First-principles data

With PET-OMat-S+D3(BJ) (machine-learned potential), we obtain for tetragonal CsAgC₂ (P4₂/mmc) a shear modulus (Hill average) of 9.60 GPa, a Young's modulus (Hill average) of 25.08 GPa, an elastic constant C11 of 132.1 GPa, an elastic constant C12 of 3.76 GPa, an elastic constant C13 of 3.89 GPa and an elastic constant C33 of 10.59 GPa.

With r²SCANh, we obtain for orthorhombic LaInHgTe₃ (Cmcm) a calculated smallest direct gap of 1.361 eV.

Calculations on HfMn2AsP (P4/nmm) with PBEsol+DMFT yield a largest lasting moment of a d shell in the paramagnet of 2.729 μB and a largest instantaneous moment of a d shell of 3.089 μB.

Calculations on tetragonal YCr₂Si₂ (I4/mmm) (+2% biaxial strain in the (001) plane) with DFT (PBEsol) yield a net magnetic moment of 0.0 μB/atom.

With v2-sregTM, we obtain for tetragonal CoNi₂Ge (P4/mmm) (on the lattice of CoNi2Sn) a net magnetic moment of 0.3 μB/atom.

Calculations on hexagonal Ge₃SiC₄ (P6̄m2) (-2% uniaxial strain along [11-20]) with HLE16 yield a hole mass (harmonic mean over directions) of 1.035 m_e.

Calculations on tetragonal TiPt₄Al₃ (P4/mmm) with HSE06 hybrid DFT yield a density of states within about 0.2 eV of the Fermi level of 0.320 states/eV per atom.

With optB88-vdW, we obtain for HfZrTi2V2Ru2 (P-4m2) a net magnetic moment of 0.0 μB/atom.

With PET-OMAD-S (machine-learned potential), we obtain for Ti3Mo5 (Imm2) a bulk modulus of 183 GPa.

With r²SCAN+D3(BJ), we obtain for monoclinic scandium sesquioxide (at 3 GPa) a volume of 11 Å³/atom. Experiment gives Sc2O3 (Ia-3) at ambient pressure a volume of 11.80 Å³/atom (diffraction).

With HSE06 hybrid DFT, we obtain for orthorhombic Rb₃SbO₄ (Imm2) (on the lattice of Cs3SbO4) a mean electron effective mass of 0.47 m_e.

Calculations on trigonal In₃LaAs₂ (P3̄m1) with WC yield a density of states within about 0.2 eV of the Fermi level of 0.528 states/eV per atom.